Crystal, Space group, System, Method, Remark, Result, measured
Br3ClF4Rb2Sc2, "I4mm, tetragonal", "-4.5% biaxial strain in (001), no Poisson relaxation", DD-RSH-CAM, -, calculated direct band gap 7.820 eV, -
BaAs2, C2/c, -, PET-OMat-S (machine-learned potential), -, formation energy from the elements -0.76 eV atom⁻¹, -
silver tetrathiophosphate (Ag3PS4), "Pmn21, orthorhombic", "+1% biaxial strain in (100), no Poisson relaxation", r2SCAN, -, calculated direct band gap 1.429 eV, "unstrained Ag3PS4 (Pmn21): band gap = 2.43 eV (powder, diffuse reflectance)"
AgAuBa2Sb2, "Pc, monoclinic", under uniaxial strain of +0.5% in the [100] direction, r2SCAN, -, lattice constant a 6.793 Å; lattice parameter b 6.750 Å; c lattice constant 8.978 Å; ρ_calc 7.171 g/cm^3; mean NN distance 3.052 Å; shortest Sb–neighbor distance in the first coordination shell 2.757 Å, -
Al2Co3Ge, "Cmmm, orthorhombic", using the Co3Ga2Ge cell parameters, r2SCAN, -, mean NN distance 2.454 Å; mean distance d_avg of the 14 nearest atoms from the Al site 2.645 Å, -
SrAg2S2, I41/amd, -2% uniaxial strain along [110], M08-SO, -, calculated band gap 4.73 eV, -
AgBiIn2NiSb, "C2, monoclinic", under 4 GPa, LDA, -, electronic density of states near the Fermi level (within about 0.2 eV) 0.463 states/eV per atom, -
α-tungsten(VI) oxide, "P4/nmm, tetragonal", "-3.6% biaxial strain in (100), no Poisson relaxation", HSE06, -, ω_max(Γ) of the simulation cell 1169 1/cm; E(ε) − E(0) 44.95 meV/atom; mean in-plane stress (negative in compression) -16.17 GPa, -
AgAlZr6, "P4/mmm, tetragonal", -, PET-OMat-S (machine-learned potential), -, formation energy from the elements -0.15 eV atom⁻¹, -
Cl2CsLi, "P4/nmm, tetragonal", -, rev-vdW-DF2, -, formation energy from the elements -2.08 eV atom⁻¹, -
Hf3TaC2N2, P4/mmm, -, r2SCAN+SOC, -, electronic density of states near the Fermi level (within about 0.2 eV) 0.274 states/eV per atom, -
LuPPd, "Amm2, orthorhombic", -, SevenNet-0 (machine-learned potential), -, atomic volume 18.3 Å^3/atom, -
Co2GaTa, "Fm-3m, cubic", "-3.6% biaxial strain in (001), no Poisson relaxation", v2-sregTM, -, electronic density of states near the Fermi level (within about 0.2 eV) 0.207 states/eV per atom; average band velocity magnitude at E_F 4.467 10⁵ m/s; spin polarization P close to the Fermi level 99.68 %; largest local spin magnetic moment μ_spin 1.030 Bohr magnetons, -
In3AlN2As2, R3m, -, PBEsol, -, electronic density of states near the Fermi level (within about 0.2 eV) 0.094 states/eV per atom, -
Cu10GeSn, "C2/m, monoclinic", under 6 GPa, r2SCAN, -, electronic density of states near the Fermi level (within about 0.4 eV) 0.269 states/eV per atom, -
Ag2BiAsO6, C2, +2.4% uniaxial strain along [100], PBEsol, -, "E(ε) − E(0) 3.007 meV/atom; σ (uniaxial, tension positive) 3.004 GPa", -
P2Ru2Sr, "I4/mmm, tetragonal", -, PBEsol, -, electronic density of states near the Fermi level (within about 0.4 eV) 0.345 states/eV per atom; shear modulus (VRH average) 59.61 GPa; Young's modulus E in the Hill approximation 147.5 GPa; C11 255.5 GPa; C12 103.7 GPa; C13 55.03 GPa, -
CaLa2OSn, "P4/mmm, tetragonal", -, r2SCAN, -, electronic density of states near the Fermi level (within about 0.2 eV) 0.829 states/eV per atom; orientationally averaged unscreened plasma frequency 3.830 eV; unscreened plasma energy in the basal plane 3.818 eV; c-axis unscreened plasma energy 3.854 eV; ρ_0λ averaged over transport directions 14.02 10⁻¹⁶ Ω m²; ab-plane ρ × λ 13.79 10⁻¹⁶ Ω m², -
N2OTi2, "C2/m, monoclinic", -, HSE06, -, atomic volume 10.8 Å^3/atom, -
LaPtSn3, "I4mm, tetragonal", -, HSE06, -, atomic volume 25.6 Å^3/atom, -
Al3Zn, "Cmmm, orthorhombic", -, HSE06, -, softest optical mode frequency at q = 0 (negative if unstable) 89.54 1/cm, -
In2Ga3N2As3, Imm2, -, MACE-MPA-0 (machine-learned potential), doubtful: it relaxed to a cell whose proportions differ from the given one's by over 8%, softest optical mode frequency at q = 0 (negative if unstable) 36.88 1/cm, -
molybdenum dinitride (MoN2), "Fd-3m, cubic", -, PBEsol, without LO-TO splitting, maximum zone-center phonon frequency (no LO-TO splitting) 1166 1/cm, -
AgSbSn, "F-43m, cubic", under uniaxial strain of +2.25% in the [001] direction, HSE06, -, atomic volume 26.4 Å^3/atom, -
NiO4Ta, "F222, orthorhombic", using the FeTaO4 cell parameters, r2SCAN, -, electronic density of states near the Fermi level (within about 0.4 eV) 0.383 states/eV per atom; ω_max(Γ) of the simulation cell 896.9 1/cm; largest local spin magnetic moment μ_spin 1.170 Bohr magnetons, -
Mg4S3Te, "P-43m, cubic", -, AM05, -, CBM effective mass 0.30 m₀, -
As4CdGa2Sn, "I-42m, tetragonal", -, PBEsol, -, C44 40.88 GPa; ν (Hill average) 0.281; polycrystalline longitudinal sound velocity 4.311 km s⁻¹; v_t (polycrystal) 2.379 km s⁻¹; Debye temperature Θ_D from the average sound velocity 269.2 K, -
Br5Cs2MoO, "I4mm, tetragonal", -, LDA, -, net magnetization 0.11 μB/atom, -
COTa2, "P-3m1, trigonal", -, SevenNet-l3i5 (machine-learned potential), -, atomic volume 11.3 Å^3/atom, -
AcAgHP, "P4/nmm, tetragonal", -, mBEEF, -, calculated direct band gap 0.426 eV, -
SnSi3Ge4, Pm, -, PET-OMat-S (machine-learned potential), -, atomic volume 23.8 Å^3/atom, -
AlAsInP, "Pmm2, orthorhombic", under biaxial strain of -2.4% in the (010) plane, MACE-MPA-0+D3(BJ) (machine-learned potential), -, atomic volume 23.4 Å^3/atom, -